| compound | space group | system | method | result | expt. |
|---|---|---|---|---|---|
| tetragonal Al2Ga2InP5 | I-4m2 | - | PET-MAD-S 1.6 (machine-learned potential) | C44 57.65 GPa; ν (Hill average) 0.257; empirically predicted hardness HV 6.712 GPa; longitudinal wave velocity of the polycrystalline aggregate 6.150 km s⁻¹; aggregate shear-wave velocity VS 3.516 km s⁻¹; Debye temperature from elastic wave velocities 419.0 K | - |
| tetragonal AlFe6Ge | P4/mmm | - | PET-OMat-S (machine-learned potential) | C44 109.6 GPa; ν (Hill average) 0.312; longitudinal wave velocity of the polycrystalline aggregate 5.391 km s⁻¹; aggregate shear-wave velocity VS 2.816 km s⁻¹; Debye temperature from elastic wave velocities 408.5 K | - |
| tetragonal Cd2Mg3Te6Zn | P-4m2 | - | PET-OMat-S (machine-learned potential) | C44 18.62 GPa; ν (Hill average) 0.330; longitudinal wave velocity of the polycrystalline aggregate 3.450 km s⁻¹; aggregate shear-wave velocity VS 1.740 km s⁻¹; Debye temperature from elastic wave velocities 178.8 K | - |
| hexagonal MoP5Ta2Ti2 | P-6m2 | - | PET-OMat-S (machine-learned potential) | C44 143.1 GPa; ν (Hill average) 0.249; longitudinal wave velocity of the polycrystalline aggregate 6.259 km s⁻¹; aggregate shear-wave velocity VS 3.620 km s⁻¹; Debye temperature from elastic wave velocities 480.4 K | - |
| In6P2As3Sb | P3m1 | - | DFT (PBEsol) | C44 21.31 GPa; ν (Hill average) 0.303; empirically predicted hardness HV 3.810 GPa; longitudinal wave velocity of the polycrystalline aggregate 4.073 km s⁻¹; aggregate shear-wave velocity VS 2.166 km s⁻¹; Debye temperature from elastic wave velocities 236.6 K | - |
| trigonal S5TeZn6 | P3m1 | - | Stillinger-Weber (force field) | C44 24.29 GPa; ν (Hill average) 0.354; longitudinal wave velocity of the polycrystalline aggregate 5.844 km s⁻¹; aggregate shear-wave velocity VS 2.775 km s⁻¹; Debye temperature from elastic wave velocities 334.3 K | - |
| Ca3Al3Si2TaO14 | P321 | - | SevenNet-0 (machine-learned potential) | C44 36.97 GPa; highest zone-center phonon frequency of the computed cell 962.9 cm-1; ν (Hill average) 0.320; longitudinal wave velocity of the polycrystalline aggregate 6.318 km s⁻¹; aggregate shear-wave velocity VS 3.254 km s⁻¹; Debye temperature from elastic wave velocities 469.8 K | - |
| Mg4ZnO5 | R3m | - | SevenNet-l3i5 (machine-learned potential) | C44 38.41 GPa; ν (Hill average) 0.331; longitudinal wave velocity of the polycrystalline aggregate 7.367 km s⁻¹; aggregate shear-wave velocity VS 3.700 km s⁻¹; Debye temperature from elastic wave velocities 534.9 K | - |
| NbPdGa | P-6m2 | - | PET-OMat-S (machine-learned potential) | C44 71.45 GPa; ν (Hill average) 0.310; longitudinal wave velocity of the polycrystalline aggregate 5.288 km s⁻¹; aggregate shear-wave velocity VS 2.777 km s⁻¹; Debye temperature from elastic wave velocities 366.4 K | - |
| Al5As2Sb3 | R3m | - | PET-OMAD-S (machine-learned potential) | C44 26.58 GPa; ν (Hill average) 0.272; empirically predicted hardness HV 4.511 GPa; longitudinal wave velocity of the polycrystalline aggregate 4.846 km s⁻¹; aggregate shear-wave velocity VS 2.712 km s⁻¹; Debye temperature from elastic wave velocities 301.2 K | - |
| tetragonal Au3LaLuSc | I4/mmm | - | MACE-MPA-0 (machine-learned potential) | C44 27.12 GPa; ν (Hill average) 0.336; longitudinal wave velocity of the polycrystalline aggregate 3.295 km s⁻¹; aggregate shear-wave velocity VS 1.636 km s⁻¹; Debye temperature from elastic wave velocities 193.1 K | - |
| ZnYScAl | F-43m | - | DFT (PBEsol) | C44 71.57 GPa; ħω_p (directional average) 3.212 eV; directionally averaged resistivity–mean free path product 18.21 10⁻¹⁶ Ω m²; ν (Hill average) 0.253; longitudinal wave velocity of the polycrystalline aggregate 5.352 km s⁻¹; aggregate shear-wave velocity VS 3.077 km s⁻¹ | - |
| tetragonal Cl4K2Se | I4/mmm | - | SevenNet-l3i5 (machine-learned potential) | C44 3.86 GPa; ν (Hill average) 0.281; longitudinal wave velocity of the polycrystalline aggregate 2.812 km s⁻¹; aggregate shear-wave velocity VS 1.552 km s⁻¹; Debye temperature from elastic wave velocities 162.6 K | - |
| tetragonal GaLa2Pd | P4/mmm | - | PET-OMat-S (machine-learned potential) | C44 17.63 GPa; ν (Hill average) 0.345; longitudinal wave velocity of the polycrystalline aggregate 3.409 km s⁻¹; aggregate shear-wave velocity VS 1.657 km s⁻¹; Debye temperature from elastic wave velocities 187.2 K | - |
| tetragonal Al2B3Ga2Sb7 | I-4m2 | - | PET-OMAD-S (machine-learned potential) | C44 43.12 GPa; ν (Hill average) 0.274; empirically predicted hardness HV 5.375 GPa; longitudinal wave velocity of the polycrystalline aggregate 4.604 km s⁻¹; aggregate shear-wave velocity VS 2.568 km s⁻¹; Debye temperature from elastic wave velocities 296.4 K | - |
| trigonal barium silicide | - | under an applied pressure of 1 GPa | PET-OMAD-S (machine-learned potential) | C44 52.52 GPa; ν (Hill average) 0.241; longitudinal wave velocity of the polycrystalline aggregate 4.815 km s⁻¹; aggregate shear-wave velocity VS 2.811 km s⁻¹; Debye temperature from elastic wave velocities 321.3 K | BaSi2 (Pnma) at ambient pressure: longitudinal speed of sound = 4.1 km/s (measured sound velocity), Debye temperature = 260 K |